With HSE06@PBE, we obtain for a sheet of In4Se3S a calculated E$_{g}$ (direct) of 2.193 eV.

With r2SCAN, we obtain for RuPd$_{2}$NiGe$_{2}$ (P-4m2, tetragonal) (under biaxial strain of -0.5% in the (001) plane) a volume of 14.3 A^3/atom.

With rev-vdW-DF2, we obtain for TiMoTe$_{4}$ (P-6m2, hexagonal) (under biaxial strain of -1.5% in the (0001) plane) a N(E) within ~0.2 eV of E$_{F}$ of 0.358 states/eV per atom, an elastic strain energy of 4.018 meV atom⁻¹ and an average of the two in-plane principal stresses (tension taken as positive) of -1.529 GPa.

With r2SCAN, we obtain for La$_{2}$AuZn (P4/mmm, tetragonal) a N(E) within ~0.2 eV of E$_{F}$ of 0.782 states/eV per atom and an avg. Fermi velocity v$_{F}$ of 3.793 10⁵ m/s.

With Stillinger-Weber (force field), we obtain for wurtzite ZnS (P63mc) (+2.4% uniaxial strain along [11-20], other dimensions held) (remark: without LO-TO splitting) a maximum zone-center phonon frequency (no LO-TO splitting) of 463 cm-1. Experiment gives unstrained ZnS (F-43m) a highest zone-centre phonon of 277.5 cm⁻¹ (16 K, Raman scattering).

Calculations on Al$_{2}$PAs (P-4m2, tetragonal) with SevenNet-0 (machine-learned potential) yield a volume of 22.1 A^3/atom.

Calculations on tetragonal HfO$_{2}$ with PBE yield a calculated E$_{g}$ (direct) of 4.756 eV. When HfO2 (monoclinic, P21/c) is measured, the smallest direct gap is 5.61 eV (powder, 300 K, diffuse reflectance).

Calculations on Na$_{2}$Mg$_{2}$NiGa (Fmmm, orthorhombic) with PBE yield a lattice parameter a of 4.966 angstrom, a unit-cell parameter b of 9.677 angstrom and a c-axis length of 21.21 angstrom.

With MACE-MPA-0 (machine-learned potential), we obtain for TaC (P6$_{3}$/mmc, hexagonal) (initially NiAs-type) a B$_{0}$ of 353 GPa. Experiment gives TaC (Fm-3m) a bulk modulus of 330 GPa.

Calculations on CdSnGe$_{2}$O$_{4}$ (Cm, monoclinic) with rev-vdW-DF2 yield a volume of 14.7 A^3/atom.

Calculations on SnGeSi2O8 (Pm) (+0.75% biaxial strain in the (001) plane) with PBEsol yield a first-shell Si bond distance (max.) of 1.866 angstrom and an ε$_{⊥}$ (normal to the (001) plane) of -0.796 %.

With PBEsol, we obtain for quadruple perovskite CaCu$_{3}$Ru$_{4}$O$_{12}$ a magnetic moment per atom of 0.00 Bohr magnetons per atom.

With AM05+U, we obtain for EuBi3 (P4/mmm) (+1.5% biaxial strain in the (001) plane, other dimensions held) a magnetic moment per atom of 0.00 Bohr magnetons per atom.

With PBEsol, we obtain for AlNbCSi (R3m) an E$_{f}$ of -0.25 eV atom⁻¹.

Calculations on HfSnO$_{4}$ (Cmmm, orthorhombic) (+2.4% [001] uniaxial strain) with HSE06@PBE yield a calculated E$_{g}$ (direct) of 4.051 eV.

With r2SCAN, we obtain for W$_{6}$Mo (R-3, rhombohedral) (under biaxial strain of +1.5% in the (0001) plane) an elastic strain energy of 12.12 meV atom⁻¹ and an average of the two in-plane principal stresses (tension taken as positive) of 8.136 GPa.

With PBE+D3(BJ), we obtain for ScNbN$_{2}$I$_{2}$ (P-6m2, hexagonal) (-0.5% [0001] uniaxial strain) a strain averaged over the two transverse directions of 0.063 %.

With r2SCAN, we obtain for cubic perovskite SrHfO$_{3}$ (remark: doubtful) a volume of 13.8 A^3/atom.

With MACE-MPA-0+D3(BJ) (machine-learned potential), we obtain for SnS$_{2}$ (Fd-3m, cubic) a total-energy difference E − E_I-42d of -125.9 meV atom⁻¹.

With r2SCAN, we obtain for SnSiO$_{3}$ (Pm-3m, cubic) a directionally averaged hole effective mass (harmonic mean) of 0.411 m_e, a G$_{H}$ of 131.5 GPa, a Young's modulus (Voigt–Reuss–Hill average) of 331.1 GPa, a C$_{11}$ of 313.0 GPa and a C$_{12}$ of 187.2 GPa.

Calculations on NbIrCoAl (P4mm, tetragonal) with SevenNet-0 (machine-learned potential) yield a G$_{H}$ of 43.65 GPa, a Young's modulus (Voigt–Reuss–Hill average) of 124.6 GPa, a C$_{11}$ of 315.1 GPa, a C$_{12}$ of 268.2 GPa, a C$_{13}$ of 271.9 GPa and a C$_{33}$ of 331.0 GPa.

Calculations on KScTi$_{2}$O$_{6}$ (Amm2, orthorhombic) (P = 10 GPa) with PET-MAD-S 1.6 (machine-learned potential) yield a volume of 11.0 A^3/atom.

With HSE06@PBE, we obtain for 3R-MoSe$_{2}$ a calculated E$_{g}$ (direct) of 2.025 eV. When MoSe2 (2H, P63/mmc) is measured, the smallest direct gap is 1.6 eV.

With Stillinger-Weber (force field), we obtain for CdZnS2 (P-4m2) (at 3 GPa) a volume of 21.4 A^3/atom.